Calculated properties

Experiment gives CuInTe2 (I-42d) a volume of 29.33 Å³/atom (diffraction). When chalcopyrite copper indium ditelluride is calculated with DFT (r2SCAN), the cell volume per atom is 30.3 Å^3/atom.
When rock-salt ThC [Fm-3m] is calculated with DFT (r2SCAN), the cell volume per atom is 19.3 Å^3/atom.
As measured, InAuCa (Pnma) has a volume of 23.72 Å³/atom (diffraction). We ran DFT (r2SCAN) on orthorhombic InAuCa [No. 62] and found that its cell volume per atom is 23.9 Å^3/atom.
When trigonal Co3Mn2Si [No. 164] is calculated with DFT (r2SCAN), the cell volume per atom is 11.1 Å^3/atom.
We ran DFT (r2SCAN) on SrZn2O3 [Immm] and found that its cell volume per atom is 12.3 Å^3/atom.
When rhombohedral ordered Bi2Se1.5S1.5 [No. 160] is calculated with r2SCAN+rVV10, the cell volume per atom is 27.5 Å^3/atom.
We ran DFT (r2SCAN) on Zr2CdIn3 [Cmmm] and found that its cell volume per atom is 21.8 Å^3/atom.
When niobium gallium carbide MAX phase [No. 194] is calculated with DFT (r2SCAN), the cell volume per atom is 14.4 Å^3/atom.
We ran DFT (r2SCAN) on hexagonal AlTi6Si [No. 187] and found that its cell volume per atom is 16.0 Å^3/atom.
When tetragonal ordered Mg0.5Zn0.5S [No. 122] is calculated with DFT (r2SCAN), the cell volume per atom is 21.1 Å^3/atom.
When orthorhombic NiNbB3 [No. 63] is calculated with DFT (r2SCAN), the cell volume per atom is 8.8 Å^3/atom.
Experimentally, PdAs2 (Pa-3) has a volume of 17.87 Å³/atom (diffraction). When pyrite-type palladium diarsenide is calculated with DFT (r2SCAN), the cell volume per atom is 18.3 Å^3/atom.